{"formula": "trigonal Hf6O", "sg": "P-31c", "case": "carbon-on-oxygen substitution (C(O)), 1/6 substitution", "xc": "r2SCAN+rVV10", "remark": "doubtful: it includes the strain energy of another functional's geometry", "energy of substitution [eV]": 4.02}
{"formula": "tetragonal TiNbO4", "sg": "I-4m2", "case": "(100) face, 5.9 Å slab", "xc": "r²SCAN", "surface energy γ [J m-2]": 0.90}
{"formula": "trigonal ordered Sc0.5Ga0.5N", "sg": "P3m1", "xc": "GGA-PBEsol", "unit cell dimension a [Å]": 3.359, "c-axis length [Å]": 5.235}
{"formula": "rhombohedral Na2Li2TeSe", "sg": "R3m", "case": "(11-20) face, 9.4 Å slab", "xc": "GGA-PBE", "calculated minimum vertical band gap [eV]": 2.423}
{"formula": "monoclinic CDP", "sg": "P2_1/m", "case": "neutral native oxygen interstitial (O(i)), 32-atom supercell", "xc": "r²SCAN", "remark": "doubtful: the cell's symmetry or starting geometry may have kept it from a lower structure", "maximum spin magnetic moment on a single atom [Bohr magnetons]": 1.506}
{"formula": "orthorhombic titania", "sg": "Pnma", "case": "(010) face, 5.7 Å slab", "xc": "HSE03", "calculated minimum vertical band gap [eV]": 4.685, "experiment": "bulk TiO2 (anatase, I41/amd): smallest direct gap = 3.5 eV"}
{"formula": "Mg2SnSiN4", "sg": "I-4", "case": "(100) surface, 9.4 Å film", "xc": "DFT-LDA", "VBM depth below vacuum [eV]": 5.58}
{"formula": "hexagonal Ni6PGaSn", "sg": "P-6", "xc": "DFT-LDA", "calculated band gap E_g [eV]": 0.00}
{"formula": "B20 AlPt", "sg": "P2_13", "case": "(001) face, 4.9 Å slab", "xc": "GGA-PBEsol", "average nearest-neighbor distance [Å]": 2.505, "separation of the film's two opposite outermost atomic planes [Å]": 3.112, "separation of the closest pair of atoms [Å]": 2.478}
{"formula": "monoclinic hafnium germanate", "sg": "C2/c", "case": "neutral antisite germanium on the hafnium sublattice (Ge(Hf)), 24-atom supercell, referenced to the pure elements", "xc": "rSCAN", "remark": "doubtful: it includes the strain energy of another functional's geometry", "E_f [eV]": 8.67}
{"formula": "trigonal ordered Hf0.2Ti0.8Se2", "sg": "P-3m1", "case": "neutral missing selenium atom (V(Se)) (site 4 of 5), 45-atom supercell", "xc": "PBE+D3(BJ)", "electronic density of states near the Fermi level (within about 0.4 eV) [states/eV per atom]": 0.378}
{"formula": "hcp copper", "sg": "P6_3/mmc", "xc": "PET-OMat-S (machine-learned potential)", "atomic volume [Å³/atom]": 11.8, "experiment": "Cu (Fm-3m): volume = 11.58 Å³/atom (diffraction)"}
{"formula": "trigonal SrZn2As2", "sg": "P-3m1", "xc": "PW91", "atomic volume [Å³/atom]": 23.0}
{"formula": "MoGeSi", "sg": "Cmmm", "case": "(100) surface, 9.3 Å film", "xc": "GGA-PBEsol", "remark": "doubtful: it includes the strain energy of another functional's geometry", "surface energy γ [J m-2]": 2.13}
{"formula": "tetragonal TiTaNb2C4", "sg": "P4mm", "xc": "DFT-LDA", "electronic density of states near the Fermi level (within about 0.2 eV) [states/eV per atom]": 0.342}
{"formula": "Fe3Pt", "case": "(111) film, about 11 Å thick", "xc": "GGA-PBEsol", "electronic density of states near the Fermi level (within about 0.2 eV) [states/eV per atom]": 1.240, "spin polarization near E_F [%]": -51.56, "maximum spin magnetic moment on a single atom [Bohr magnetons]": 2.801}
{"formula": "Ga3As2Sb", "sg": "P3m1", "case": "(11-20) surface, 8.2 Å film", "xc": "r²SCAN", "remark": "doubtful: it includes the strain energy of another functional's geometry", "surface energy γ [J m-2]": 0.59}
{"formula": "trigonal Al3PAs2", "sg": "P3m1", "case": "(11-20) face, 9.9 Å slab", "xc": "rev-vdW-DF2", "remark": "doubtful: it includes the strain energy of another functional's geometry", "surface energy γ [J m-2]": 0.94}
{"formula": "hexagonal TiNbAlC", "sg": "P-6m2", "xc": "GGA-PBE", "incompressibility [GPa]": 161, "experiment": "TiNbAlC (alloy, P63/mmc): bulk modulus = 183 GPa (synchrotron XRD in diamond anvil cell)"}
{"formula": "tetragonal SrNi2Ge2", "sg": "I4/mmm", "case": "(100) face, 8.4 Å slab", "xc": "PET-MAD-S 1.6 (machine-learned potential)", "surface energy γ [J m-2]": 1.08}
{"formula": "rhombohedral SrCa2Ga3Ge3H3", "sg": "R3", "xc": "revPBE+D3(BJ)", "atomic volume [Å³/atom]": 17.4}
{"formula": "trigonal Ge2Sb2Se5", "sg": "P-3m1", "xc": "r2SCAN+rVV10", "m_h* (harmonic average over directions) [m_0]": 0.199}
{"formula": "WMoSe3Te", "sg": "P3m1", "case": "neutral Se-on-Te antisite (next to 3 W), 36-atom cell", "xc": "rev-vdW-DF2", "average outward breathing displacement of the defect's nearest neighbours [Å]": -0.046, "greatest distance moved by any host atom [Å]": 0.049}
{"formula": "Zr2NC", "sg": "R-3m", "case": "(11-20) surface, 8.2 Å film", "xc": "MACE-MPA-0 (machine-learned potential)", "surface energy γ [J m-2]": 2.87}
{"formula": "trigonal MgZnSSe", "sg": "P3m1", "case": "(11-20) face, 4.1 Å slab", "xc": "RPBE", "remark": "doubtful: it includes the strain energy of another functional's geometry", "surface energy γ [J m-2]": 0.25}
{"formula": "cubic La3Ac", "sg": "Pm-3m", "xc": "r²SCAN", "density ρ [g/cm³]": 6.830, "average nearest-neighbor distance [Å]": 3.811, "unit cell dimension a [Å]": 5.389, "Ac–neighbour distance averaged over the 12 closest atoms [Å]": 3.811, "La–neighbour distance averaged over the 12 closest atoms [Å]": 3.811}
{"formula": "tetragonal Ba4F4BrClI2", "sg": "I4mm", "xc": "r²SCAN", "atomic volume [Å³/atom]": 27.6}
{"formula": "monoclinic MgZnAl8Hf2N12", "sg": "Cm", "xc": "GGA-PBE", "remark": "doubtful: it includes the strain energy of another functional's geometry", "mixing enthalpy with respect to Cm MgAl4HfN6 and Cm ZnAl4HfN6 [meV per atom]": 0.104}
{"formula": "monoclinic WMo3S4Se4", "sg": "Cm", "xc": "PBE+D3(BJ)", "unit cell dimension a [Å]": 25.51, "b [Å]": 3.216, "c-axis length [Å]": 5.560, "interaxial angle β in the conventional cell [°]": 101.8}
{"formula": "BiSbTe3", "sg": "R3m", "case": "sheet, 1 layer", "xc": "DFT-LDA", "calculated minimum vertical band gap [eV]": 0.995}
{"formula": "NbSnS4", "sg": "P3m1", "case": "neutral S interstitial, 24-atom cell", "xc": "r2SCAN+D3(BJ)", "electronic density of states near the Fermi level (within about 0.4 eV) [states/eV per atom]": 0.249}
{"formula": "hexagonal LiCo2", "sg": "P6_3/mmc", "case": "neutral missing cobalt atom (V(Co)) (site 1 of 2), Li-rich limit, 36-atom supercell", "xc": "PET-OMat-S (machine-learned potential)", "E_f [eV]": 1.50}